C5H4O3 [P21/c], at 4 GPa; HSE06+D3; V/N 8.3 Å³/atom [experiment: C5H4O3 (P21/c) at ambient pressure: volume = 10.32 Å³/atom (293 K, diffraction)]
In1 P1 S3 Se1 [P1]; r2SCAN; V/N 25.9 Å³/atom
C4 Mo1 Si3 [Fmm2], Amm2 atomic arrangement; vdW-DF2 (remark: doubtful: it includes the strain energy of another functional's geometry); E − E(Pmm2 ordering) 81.29 meV/atom
Ba2 Bi1 O6 Ta1 [C2/m], +1.5% strain along [001], no Poisson relaxation; r2SCAN; optical transition energy (median) 6.928 eV; E_strained − E_unstrained 2.296 meV/atom; uniaxial stress σ (positive in tension) 3.469 GPa
C4 Si3 [C2/m]; HSE06; calculated E_gap 1.62 eV
Hf1 Si4 Ti1 W2 [Pmmm]; PET-OMat-S (machine-learned potential); V/N 15.3 Å³/atom
Co1 Fe1 Ge1 Re1 [F4̄3m]; LDA; magnetic moment 0.66 Bohr magnetons per atom
Co2 Ga1 Ge1 [Fm3̄m], +2.25% uniaxial strain parallel to [111]; PBEsol; orbital moment of the most magnetic element 0.024 Bohr magnetons; E_strained − E_unstrained 2.559 meV/atom; uniaxial stress σ (positive in tension) 2.985 GPa
Se1 Zr3 [Cmcm]; MACE-MPA-0 (machine-learned potential); V/N 20.7 Å³/atom
Al1 B1 N2 [P4̄m2]; GLLB-SC; calculated E_g^dir 5.269 eV
Co9 Fe1 Pt2 [P3m1], ε_biax = +3% in the (112̄0) plane, all other strains zero; HSE06 (remark: doubtful: the cells may be in different spin or electronic states, so their differences needn't come from the stated change); magnetic moment 1.82 Bohr magnetons per atom
As1 Ga2 In4 Sb5 [Pmm2]; PBEsol; bulk modulus B 47 GPa
Hf1 Pt4 Sb4 Zr2 [I4̄2m]; PET-OMAD-S (machine-learned potential); bulk modulus B 114 GPa
Li1 Pd2 Sb1 [Fm3̄m]; r2SCAN; V/N 15.8 Å³/atom
Ge2 Pt2 Y1 [P4/nmm]; r2SCAN (remark: without LO-TO splitting); highest Γ-point phonon frequency 258 cm⁻¹
F1 I1 Na1 [I4/mmm]; r²SCAN-L; calculated E_gap 0.36 eV